Al4CuRh3 (No. 123) / DFT-r2SCAN / theoretical density: 7.584 g/cm³ / average nearest-neighbor distance: 2.573 angstrom / a-axis length: 2.963 angstrom / c: 11.98 angstrom / average Cu-site bond length (8 nearest neighbors): 2.566 angstrom
ordered Ga0.75Al0.25P0.5Sb0.5 (No. 25) / optPBE-vdW / Debye temperature ΘD from the average sound velocity: 319.0 K
BaAu2SiTe3Se (P1), +0.8% uniaxial strain along [100] / DFT-HSE06 / a-axis length: 7.085 angstrom / unit-cell parameter b: 7.105 angstrom / c: 6.991 angstrom / theoretical density: 6.443 g/cm³ / average nearest-neighbor distance: 2.577 angstrom / shortest Te nearest-neighbour distance: 2.526 angstrom
RuBa2N2 (No. 139) / DFT-PBEsol / cell volume per atom: 22.0 Å3/atom
PdBe2O4 (No. 65) / r²SCAN+D3(BJ) / cell volume per atom: 8.3 Å3/atom
Sr5In (R32) / MACE-MPA-0 (machine-learned potential) / cell volume per atom: 45.3 Å3/atom
V2Ta2CN (No. 164) / vdW-DF3-opt1 / N(E) within ~0.2 eV of EF: 0.479 states/eV per atom
Ti4CN3 (R-3m) / DFT-HSE06 / N(E) within ~0.2 eV of EF: 0.284 states/eV per atom
GaCu2Ti (No. 123) / TM / cell volume per atom: 13.4 Å3/atom
ZnPtHfMg (No. 216), at p = 15 GPa / optPBE-vdW / N(E) within ~0.2 eV of EF: 0.424 states/eV per atom / avg. Fermi velocity vF: 4.219 10⁵ m/s
Nb2Fe3Sn2 (R3m) / DFT-PBEsol / cell volume per atom: 15.3 Å3/atom
Ni2In-type Co2Ge / WC / cell volume per atom: 11.1 Å3/atom
AuLaSe2 (No. 12), cell parameters taken from LaAuS2 / DFT-PBEsol (remark: without LO-TO splitting) / top zone-centre optical mode: 290 cm⁻¹
Ni4Fe (No. 71), +1.5% biaxial strain parallel to (100) / DFT-PBEsol (remark: without LO-TO splitting) / top zone-centre optical mode: 265 cm⁻¹
BaOCl (No. 12) / rVV10 (remark: doubtful) / me*: 1.33 m0
hexagonal GaTe (P63/mmc), +1.8% shear strain between [11-20] and [1-100] / HSE06+D3(BJ) / calculated min. direct gap: 1.481 eV / total energy per atom referenced to zero strain: 0.928 meV per atom / σ_shear: 0.601 GPa; vs experimental value: GaTe (P63/mmc): smallest direct gap 1.45 eV (film, optical transmission)
NiCuNbMg (No. 216) / DFT-PBEsol / C44: 80.86 GPa / isotropically averaged Drude plasma energy: 2.349 eV / direction-averaged resistivity scaling figure of merit (ρ0λ): 26.49 10⁻¹⁶ Ω m² / Poisson's ratio νH in the Hill approximation: 0.323 / longitudinal acoustic velocity (polycrystalline average): 5.679 km/s / isotropic aggregate VS: 2.906 km/s
Cu2BeSiS4 (No. 121) / HSE03 / calculated min. direct gap: 2.626 eV
ordered SrRu2SiAs0.5P0.5 (No. 38), -3% strain applied along the [010] axis / MACE-MPA-0 (machine-learned potential) / lowest zone-center optical phonon frequency (negative if imaginary): 94.23 cm⁻¹
ordered WGe0.25Si1.75 (No. 99) / rev-vdW-DF2 / N(E) within ~0.4 eV of EF: 0.149 states/eV per atom
Rb4HCl2Br (P2/m), +1% uniaxial strain along [100] / DFT-HSE06 / maximum distance from Cl to its first-shell neighbors: 3.409 angstrom / average transverse strain: -0.291 %
Hf2CO (No. 123) / DFT-HSE06 (remark: without LO-TO splitting) / top zone-centre optical mode: 560 cm⁻¹
rock-salt CdS, -1% biaxial strain parallel to (110) / rVV10 / cell volume per atom: 20.8 Å3/atom; vs experimental value: unstrained CdS (F-43m): volume 24.81 Å³/atom (diffraction)
Pt2Zr (No. 71), cell parameters taken from NbPt2 / DFT-PBEsol (remark: without LO-TO splitting) / top zone-centre optical mode: 215 cm⁻¹